First-principles data

With PET-MAD-S 1.6 (machine-learned potential), we obtain for rocksalt SiC (+2% biaxial strain in the (001) plane) (remark: without LO-TO splitting) an ω_max(Γ) of 496 cm^-1. When unstrained SiC (3C (zinc blende), F-43m) is measured, the highest zone-centre phonon is 797.5 cm⁻¹ (292 K, FTIR reflectance).
With r2SCAN, we obtain for Na4FeO3 (Cc, No. 9) (+1% uniaxial strain along [001]) a longest Fe bond length in the first coordination shell of 1.882 Å and an average strain perpendicular to the loading direction of -0.227 %.
Calculations on WGeSi (I4mm) (+2.25% shear strain between [100] and [001]) with PBEsol yield an average nearest-neighbour interatomic distance of 2.617 Å, a shortest W nearest-neighbour distance of 2.612 Å and a longest W bond length in the first coordination shell of 2.728 Å.
With PBEsol, we obtain for As (Pm-3m, No. 221) a bulk modulus B_0 of 91 GPa. When As (R-3m) is measured, the bulk modulus is 63.1 GPa (298 K).
Calculations on HfSnO4 (Pmn21) (at 20 GPa) with r2SCAN yield an a-axis length of 3.148 Å, a lattice parameter b of 9.402 Å, a unit-cell edge length c of 4.574 Å, a crystal density of 8.863 g/cm^3, an average nearest-neighbour interatomic distance of 2.008 Å and an average Sn-site bond length (6 nearest neighbors) of 2.021 Å.
With MACE-MPA-0 (machine-learned potential), we obtain for Ga3Al3NAs5 (Pmm2) an average volume per atom of 21.3 Å³/atom.
Calculations on MoV3O8 (C2/m, No. 12) with rev-vdW-DF2 yield a magnetic moment per atom of 0.38 μB per atom.
With PBEsol, we obtain for AuPb4 (Ccce, No. 68) (+4.5% shear strain between [100] and [001]) an average nearest-neighbour interatomic distance of 2.929 Å, a shortest Pb nearest-neighbour distance of 2.910 Å and a longest Pb bond length in the first coordination shell of 3.031 Å.
Calculations on ZnCdO2 (P4/mmm, No. 123) (+1.2% biaxial strain in the (100) plane) with MACE-MPA-0 (machine-learned potential) yield an energy difference ΔE with respect to the unstrained lattice of 2.410 meV per atom and a mean in-plane stress (negative in compression) of 2.639 GPa.
With PBE+D3(BJ), we obtain for NbMoS4 (P-6m2) (+1% uniaxial strain along [11-20]) an a-axis length of 3.224 Å, a unit-cell edge length c of 11.94 Å, a crystal density of 4.867 g/cm^3, an average nearest-neighbour interatomic distance of 2.429 Å, a shortest Mo nearest-neighbour distance of 2.411 Å and a longest Mo bond length in the first coordination shell of 2.420 Å.
With PBE, we obtain for Zr2TiSiO8 (I-4m2, No. 119) an orientationally averaged effective hole mass (harmonic average) of 4.308 m_e, a Voigt–Reuss–Hill shear modulus of 71.12 GPa, a Hill-averaged Young's modulus of 190.2 GPa, a c11 of 335.6 GPa and a c12 of 82.03 GPa.
Calculations on IrNi7Si8 (Cm, No. 8) (at 4 GPa) with GFN1-xTB (tight binding) (remark: doubtful: it relaxed to a cell whose proportions differ from the given one's by over 8%) yield an average volume per atom of 13.5 Å³/atom.
Calculations on Ga3PAs2 (P3m1, No. 156) with r2SCAN yield a theoretical bandgap energy of 1.03 eV.
Calculations on CrMoO6 (P4mm, No. 99) with TPSS (remark: doubtful: it includes the strain energy of another functional's geometry) yield a formation energy from the elements of -1.57 eV per atom.
Calculations on Mg2TiZrO6 (P4/mcc) with SevenNet-l3i5 (machine-learned potential) yield an average volume per atom of 11.8 Å³/atom.
Calculations on a 2D slab of ScTeCl (-2% uniaxial strain along a shortest lattice vector) with r2SCAN yield an IP of 7.28 eV.